First-principles data

barium zirconate (BaZrO3) (space group I4/mcm), La_Zr, on 1 of 6 sublattice sites by PBE -> cell spin magnetic moment 1 μ_B, largest atomic spin magnetic moment 0.183 μ_B
zabuyelite (Li2CO3) (space group C2/c), (001) surface, 8.4 Å film by optB88-vdW -> VBM depth below vacuum 6.49 eV
ordered HgS0.2Te0.8 (100) (space group Imm2), 6.8 Å thick film by PBEsol -> computed energy gap 0.77 eV
K2PtCl4 (space group P4/mmm), Se substituting for Cl, 1 in 16 by PBEsol (remark: doubtful: it includes the strain energy of another functional's geometry) -> substitution energy E_sub 2.16 eV
KSn2Cl5 (space group Fmmm), rubidium substitutional on potassium, 1/4 substitution by B3LYP -> computed largest spacing between adjacent energy levels near the Fermi level 4.353 eV, computed E_LUMO − E_HOMO 4.353 eV
ordered Mg0.25Zn0.75O (space group P-4m2) by PBE -> cell length a 3.278 Å, c lattice constant 9.178 Å
tantalum nitride (TaN) (space group P-6m2) by LDA (VWN) -> DOS near E_F (about ±0.2 eV) 0.040 states/eV per atom
alpha-quartz silica, N_O, N doping level: 5.56% by WC -> computed largest spacing between adjacent energy levels near the Fermi level 4.227 eV, computed E_LUMO − E_HOMO 0.804 eV [experiment: undoped SiO2 (hexagonal, P3121): band gap = 8.9 eV (direct)]
W2Ti (100) (space group C2/m), 3.9 Å thick film by r2SCAN -> WF 3.86 eV
cubic K2SiF6 (space group Fm-3m), neutral H interstitial, 36-atom cell by HSEsol -> computed largest spacing between adjacent energy levels near the Fermi level 5.624 eV, computed E_LUMO − E_HOMO 5.624 eV, cell spin magnetic moment 1 μ_B, largest atomic spin magnetic moment 0.756 μ_B [experiment: undoped K2SiF6 (Fm-3m): optical gap = 9.6 eV (powder, 7.3 K, exciton peak in synchrotron VUV luminescence excitation spectrum)]
ordered InSe0.75S0.25 (space group C2/m), free-standing 2D crystal, 1L nanosheet by PBE+D3(BJ) (remark: doubtful) -> VBM depth below vacuum 6.12 eV
TiSi3C4 (11-20) (space group P3m1), 7.8 Å thick film by LDA -> VBM depth below vacuum 4.96 eV